gallium(II) sulfide [R3̄m], ε_biax = +2% in the (101̄0) plane | HSE06+D3 | volume 22.8 Å³ per atom; vs experiment: unstrained GaS (P63/mmc): volume 21.57 Å³/atom (diffraction)
Ir7Sb [Fm-3m] | PET-OMat-S (machine-learned potential) | volume 15.1 Å³ per atom
CuLa₂PdSi₄ [Amm2] | DFT-LDA | density of states within about 0.2 eV of the Fermi level 0.319 states/eV per atom
MoO₈V₂ [Cmm2], ε_biax = -1% in the (010) plane | HSE06 hybrid DFT | calculated band gap 2.02 eV
Ti3N2O [C2/m], on the lattice of Ti3C2O | DFT (PBEsol) | calculated band gap 0.00 eV
Cs₂I₆U [Fm3̄m] | PET-OMat-S (machine-learned potential) | formation energy -1.37 eV per atom
CrHfN₇Nb₅ [I4mm] | MACE-MPA-0 (machine-learned potential) | elastic constant C44 26.82 GPa | Poisson's ratio (Hill average) 0.383
nitrogen [Immm], at p = 3 GPa | DD-r2SCANH | calculated smallest direct gap 13.39 eV; vs experiment: N2 (Pa-3): optical gap 8.5 eV (film, 6 K, VUV absorption)
Nb₄Sn₃ [I4/mmm] | vdW-DF3-opt2 | density of states within about 0.2 eV of the Fermi level 0.668 states/eV per atom
ordered Sn₀.₅Ge₀.₅O [Pc], ε_biax = +0.5% in the (010) plane | r2SCAN+rVV10 | median energy of the optical transitions 5.002 eV | energy relative to the unstrained cell 0.040 meV/atom | mean in-plane stress, positive in tension 0.331 GPa
Ag8Sn2Sb [C2/m] | vdW-DF-C09 | density of states within about 0.4 eV of the Fermi level 0.291 states/eV per atom
In₃La₂Pt₃ [Amm2] | MS2 (remark: doubtful: it includes the strain energy of another functional's geometry) | formation energy -0.70 eV per atom
AlRu₃SnY [P6₃/mmc] | HISS | calculated band gap 0.00 eV
CNS₂Y₄ [P2/m] | DFT (PBEsol) | density of states within about 0.2 eV of the Fermi level 0.210 states/eV per atom
CsH₃Sr [Pm3̄m], +2% strain along [001], no Poisson relaxation | r2SCAN meta-GGA (remark: without LO-TO splitting) | highest zone-center phonon 1044 cm⁻¹
LaFeSe3 [Pnma], spins ferromagnetic | BEEF-vdW | magnetic moment 0.70 μB per atom
MgO₆WZn₂ [P2₁/c] | HSE06 hybrid DFT | calculated band gap 4.12 eV
NiPdSn₂ [P2₁/m] | DFT (PBEsol) | formation energy -0.35 eV per atom
ordered K₀.₂₅Cs₀.₇₅I [Cmmm], same cell size and shape as KTl₃I₄ | CAM-B3LYP | calculated band gap 7.62 eV
Ba₂BiLuO₆ [P4/mmm], P4/mmm configuration, 33% heteroatomic pairs | r2SCAN meta-GGA | density of states within about 0.4 eV of the Fermi level 0.159 states/eV per atom | energy relative to the Fm-3m order 79.49 meV/atom
Cu2HfTe3 [C2/m], -3.6% uniaxial strain along [100], other dimensions held | HSE06 hybrid DFT | mean distance to the nearest neighbour 2.615 Å | shortest distance from Te to its first shell of neighbours 2.583 Å | longest distance from Te to its first shell of neighbours 3.038 Å
Cu₅Hg [Cmmm] | HSE06 hybrid DFT (remark: without LO-TO splitting) | highest zone-center phonon 197 cm⁻¹
L12 NbRu₃ [Pm3̄m], uniaxial strain ∥ [110]: -1.2% | PET-OMat-S (machine-learned potential) | volume 14.8 Å³ per atom
Cd₂GeTe₄ [I4̄2m] | MACE-MPA-0 (machine-learned potential) (remark: without LO-TO splitting) | highest zone-center phonon 205 cm⁻¹